KLaO6Ti2 (space group Amm2), -2% [100] uniaxial strain by PBEsol → volume 12 Å³/atom
cadmium metastannate (CdSnO3) (space group R32) by PBE+D3(BJ) (remark: without LO-TO splitting) → highest zone-center phonon frequency 605 cm-1
GePd4Si (space group Pmmn) by revTPSS → density of states within about 0.4 eV of the Fermi level 0.450 states/eV per atom
GePt4Si3 (space group P21) by PET-OMat-S (machine-learned potential) → lowest optical phonon at the zone centre (negative if imaginary) 41.63 cm⁻¹
MgPbZr2S6 (space group Pmm2), +1% biaxial strain in the (100) plane by PET-OMAD-S (machine-learned potential) → energy relative to the unstrained cell 0.980 meV/atom, mean in-plane stress, positive in tension 0.618 GPa
Al2AsSb (space group R3m), +1% biaxial strain in the (11-20) plane by TPSS → volume 27 Å³/atom
La3O7Ta (space group Cmmm), -0.5% (001) biaxial strain by PBE → volume 15 Å³/atom
wurtzite InAs (space group P63mc) by LDA → lowest optical phonon at the zone centre (negative if imaginary) 39.83 cm⁻¹
SSe2TeZr2, 2D sheet, ε_biax = +1% in plane by r2SCAN (remark: doubtful) → ionization energy 5.2 eV
open-framework silicon (Si24) (space group Cmcm) by HSE06 → theoretical band gap 1.1 eV; vs measured: band gap 1.3 eV (Si24, orthorhombic, direct, approximate value)
thorium dioxide (ThO2) (space group Fm-3m), -2% (001) biaxial strain by PBEsol → theoretical smallest direct gap 4.492 eV; vs measured: unstrained ThO2 (fluorite (cubic), Fm-3m): band gap 5.4 eV (single crystal, spectroscopic ellipsometry)
B2 HfIr (space group Pm-3m) by rVV10 (remark: doubtful: the cell is unstable against strain in DFT) → elastic constant C11 174.2 GPa, elastic constant C12 209.1 GPa, elastic constant C44 67.32 GPa
RhRu (space group C2), at 8 GPa by r2SCAN → lattice constant a 8.058 Å, lattice constant b 4.652 Å, lattice constant c 5.032 Å, density 12.72 g/cm³, mean distance to the nearest neighbour 2.628 Å, shortest distance from Ru to its first shell of neighbours 2.625 Å
GaN3ScY (space group Imm2), +3% (001) biaxial strain by MACE-MPA-0+D3(BJ) (machine-learned potential) → volume 12 Å³/atom
AsBiNb2S4 (space group P-3m1) by PET-OMat-S (machine-learned potential) → lowest optical phonon at the zone centre (negative if imaginary) 26.40 cm⁻¹
LiRuN (space group P63mc), +1.6% biaxial strain in the (0001) plane by LDA → theoretical smallest direct gap 0.968 eV
C3N3Nb5Ta (space group Cm) by PBEsol → formation energy -0.9 eV/atom
LiCuH2 (space group P4/mmm) by PBE → volume 7 Å³/atom
rock-salt niobium carbide (space group Fm-3m), -3% (111) biaxial strain by MACE-MPA-0 (machine-learned potential) → volume 11 Å³/atom; vs measured: unstrained NbC (Fm-3m): volume 11.16 Å³/atom (diffraction)
Al2Ga3Sb5 (space group R3m), at 1.5 GPa by BLYP → volume 31 Å³/atom
HfN4VZr2 (space group Pmm2) by HSE06 → net magnetic moment 0.3 μB/atom
HfS8VZr2 (space group P3m1) by rev-vdW-DF2 → formation energy -1.5 eV/atom
O2PbZn (space group P4mm), +2.4% [110] uniaxial strain, lateral dimensions fixed by rev-vdW-DF2 → energy relative to the unstrained cell 5.105 meV/atom, uniaxial stress, positive in tension 4.407 GPa
BSnN2Cl (space group I-4m2) by r2SCAN (remark: doubtful) → hole mass (harmonic mean over directions) 1.539 m_e
wurtzite AlP (space group P63mc) by PBEsol → static dielectric constant 11; vs measured: AlP (F-43m): static permittivity 9.8 (compilation)
Al4AsIn4P4Sb3 (space group R3m), -0.5% (0001) biaxial strain by HSE06@PBE → theoretical band gap 0.8 eV
Cd2SSe (space group Cm) by PBEsol → theoretical band gap 0.6 eV
BiBr6In, 2D sheet, ε_biax = +1.2% in plane by HSE06 → ionization energy 7.8 eV
CdHgTe2 (space group P3m1) by LDA → formation energy -0.3 eV/atom
Li2NbBiO6 (space group R-3), -3% biaxial strain in the (11-20) plane, other dimensions held by PBEsol → mean distance to the nearest neighbour 1.905 Å, shortest distance from O to its first shell of neighbours 1.874 Å, longest distance from O to its first shell of neighbours 2.082 Å
BiLuSb (space group C2) by PBEsol → density 10.35 g/cm³, mean distance to the nearest neighbour 3.038 Å, lattice constant a 6.188 Å, lattice constant b 6.073 Å, lattice constant c 17.26 Å, β of the conventional cell 90.01 °
alpha-rhodium(III) oxide, +1.5% (10-10) biaxial strain by HSE06@PBE → theoretical band gap 2.1 eV; vs measured: unstrained Rh2O3 (I, R-3c): band gap 1.4 eV